* MgTi3Fe4 in R-3m: DFT (PBEsol) V/N 12.5 Å^3/atom
* AgPtCuAl5 in P4mm, No. 99, +0.75% uniaxial deformation along [001]: EAM (force field) (remark: doubtful: it relaxed to a cell whose proportions differ from the given one's by over 8%) V/N 15.7 Å^3/atom
* C14H24Si2 in C2/m: HSE06+D3 V/N 9.8 Å^3/atom [observed: volume = 10.27 Å³/atom (173 K, diffraction)]
* silver aluminum sulfide in P3m1, No. 156, -0.5% uniaxial deformation along [11-20]: PET-OMat-S (machine-learned potential) (remark: doubtful: this method may have relaxed the cell to another structure than the given one) V/N 18.7 Å^3/atom [observed: unstrained AgAlS2 (P3m1): volume = 18.14 Å³/atom (diffraction)]
* Ag2Cd2InGa in Pm, No. 6, (001) in-plane biaxial strain of +1.2%: r2SCAN meta-GGA V/N 20.3 Å^3/atom
* Ni3Ag2PtCu9 in Cm, No. 8: EAM (force field) V/N 12.7 Å^3/atom
* TiAl3-type Pd3In in I4/mmm: DFT (PBEsol) V/N 15.6 Å^3/atom
* MgSc2Te4 in Ama2, No. 40: r2SCAN meta-GGA V/N 37.3 Å^3/atom
* Ni4BSi in P4/mmm, No. 123: DFT (PBEsol) V/N 10.6 Å^3/atom
* RbYIn2Br6 in R3, +0.8% biaxial strain in the (10-10) plane: DFT (PBEsol) V/N 38.3 Å^3/atom
* Co4CuSe8 in F-43m, No. 216, (111) in-plane biaxial strain of -1%: r2SCAN meta-GGA V/N 18.4 Å^3/atom
* LaZr2Ru2 in I4/mmm, No. 139: r2SCAN meta-GGA V/N 22.6 Å^3/atom
* HfWS2Te2 in P3m1, No. 156: r2SCAN+rVV10 V/N 23.8 Å^3/atom
* InGa5AsSb5 in P3m1, No. 156, -1.2% uniaxial deformation along [0001]: PET-OMat-S (machine-learned potential) V/N 29.7 Å^3/atom
* SrMg4O5 in C2/m: DFT (PBEsol) V/N 11.2 Å^3/atom
* C40 CrSi2 in P6222, +2% uniaxial strain along [11-20]: HSE06 hybrid DFT V/N 11.6 Å^3/atom [observed: unstrained CrSi2 (P6422): volume = 12.02 Å³/atom (diffraction)]
* Sn3Zn2CdS3Se3 in Cm, No. 8: DFT (PBEsol) V/N 26.3 Å^3/atom
* antimony trisulfide in P2_1/m, No. 11: r2SCAN+D3(BJ) V/N 25.0 Å^3/atom [observed: Sb2S3 (Pnma): volume = 24.33 Å³/atom (225 K, diffraction)]
* FeCo2Ni in I-4m2, No. 119: DFT (PBEsol) V/N 10.6 Å^3/atom
* MoWN2 in P-6m2, No. 187, at 20 GPa: r2SCAN meta-GGA V/N 9.7 Å^3/atom
* C2H4Bi4 in Cc: rVV10 V/N 21.3 Å^3/atom
* In4Al3As4P3 in R3m, No. 160, at 3 GPa: DFT (PBEsol) V/N 23.7 Å^3/atom
* HgZnSi2O6 in P3m1: r2SCAN meta-GGA V/N 10.5 Å^3/atom
* Ba2MgRhO6 in Fm-3m, No. 225: r2SCAN meta-GGA (remark: not the ground state) V/N 13.1 Å^3/atom